DFT results

At the r2SCAN+rVV10 level, monoclinic Y6Bi5Sb (C2/m) shows a permittivity at 633 nm (ε1) of 9.5 and a permittivity at 633 nm (ε2) of 13.
According to r2SCAN+rVV10, YBiTe3 (R3m) has an elastic constant (C11) of 67.3 GPa, an elastic constant (C12) of 17.9 GPa, an elastic constant (C13) of 16.2 GPa, an elastic constant (C33) of 42.2 GPa, an elastic constant (C44) of 19.0 GPa and an elastic constant (C14) of -8.1 GPa.
According to r2SCAN meta-GGA, orthorhombic BaPb (Cmcm) has a states at the Fermi level per eV per atom of its element (Ba 5d) of 0.27, a states at the Fermi level per eV per atom of its element (Pb 6s) of 0.026 and a states at the Fermi level per eV per atom of its element (Pb 6p) of 0.20.
According to r2SCAN+U, triclinic Li2CuP4O12 (P-1) has a site moments (Cu) of 0.74 μB.
At the r2SCAN meta-GGA level, rhombohedral iridium (R-3m) shows a shear modulus of 188 GPa, a Young's modulus of 484 GPa, a Poisson ratio of 0.29, a density of 22.4 g/cm³, a hydrostatic bulk modulus of 377 GPa and a universal anisotropy index of 0.31. In experiments on Ir (Fm-3m), the Young's modulus is 520 GPa (polycrystal, annealed) and the Poisson's ratio is 0.26. In experiments on Ir (cubic, Fm-3m), the bulk modulus is 370.37 GPa (298 K). In experiments on Ir (fcc, Fm-3m), the shear modulus is 210 GPa (293 K) and the density is 22.42 g/cm³ (293 K).
According to r2SCAN+rVV10 shifted to the HSE06 gap, CsCeS2Cl (P21/m) has a computed onset above band gap of 0.27 eV, an onset of direct absorption at 10 per μm of 2.67 eV, a direct absorption at 589 nm of 0.00 per μm and an efficiency of an ideal solar cell 0.5 μm thick by direct absorption of 9.8 %.
At the r2SCAN meta-GGA level, monoclinic Cu2ZrTeSeS (C2/m) shows a bulk modulus of 41 GPa.
According to r2SCAN meta-GGA, monoclinic SrCaRu2Si4 (Pm) has a permittivity at 633 nm (ε1) of 4.9 and a permittivity at 633 nm (ε2) of 12.